r2SCAN+rVV10 run on CuC5NH3I4 (P-1) finished: cell volume per atom = 20 A^3/atom; vs experiment: volume = 20.22 Å³/atom (223 K, diffraction)
r²SCAN run on KYbP2O7·2H2O (P21/c) finished: cell volume per atom = 12 A^3/atom
r2SCAN+rVV10 run on Br6InPbRb (P-31c) finished: cell volume per atom = 37 A^3/atom
r2SCAN+rVV10 run on C2H14F4O5SZr (P-1) finished: cell volume per atom = 9 A^3/atom; vs experiment: volume = 9.93 Å³/atom (293 K, diffraction)